| Compound | Space group | Case | Functional | Remark | Highest phonon wavenumber at q = 0 (without LO–TO splitting) [1/cm] | lab value |
|---|---|---|---|---|---|---|
| AuGaBi₂ | P4/mmm | - | PET-OMAD-S (machine-learned potential) | without LO-TO splitting | 115 | - |
| ThTc₂Si₂ | I4/mmm | +0.8% equibiaxial strain in (001) | PBEsol | without LO-TO splitting | 385 | - |
| germanium(II) bromide | - | nanosheet | revPBE | without LO-TO splitting | 196 | - |
| TaNbN | P4/nmm | - | PBEsol | without LO-TO splitting | 586 | - |
| 4H-germanium | - | - | LDA | without LO-TO splitting | 297 | Ge (diamond, Fd-3m): highest zone-centre phonon = 300.6 cm⁻¹ (Raman) |
| Al₂AsSb | P4/mmm | under an applied pressure of 4 GPa | PBEsol | without LO-TO splitting | 306 | - |
| FeCoTi₄O₈ | F4̄3m | - | PET-OMat-S (machine-learned potential) | without LO-TO splitting | 587 | - |
| MoS2 | - | sheet | PBE | without LO-TO splitting | 459 | - |
| W₄Ta₃ | I4mm | - | MACE-MPA-0 (machine-learned potential) | without LO-TO splitting | 169 | - |
| NaSr₂NbS₆ | Fm3̄m | - | SevenNet-l3i5 (machine-learned potential) | without LO-TO splitting | 399 | - |
| indium monoantimonide | F4̄3m | keeping the GaSb lattice | PBE | without LO-TO splitting | 213 | unstrained InSb (zinc blende, F-43m): highest zone-centre phonon = 180 cm⁻¹ (Raman spectroscopy) |
| Mo₂Ni | Fm3̄m | - | EAM (force field) | without LO-TO splitting | 230 | - |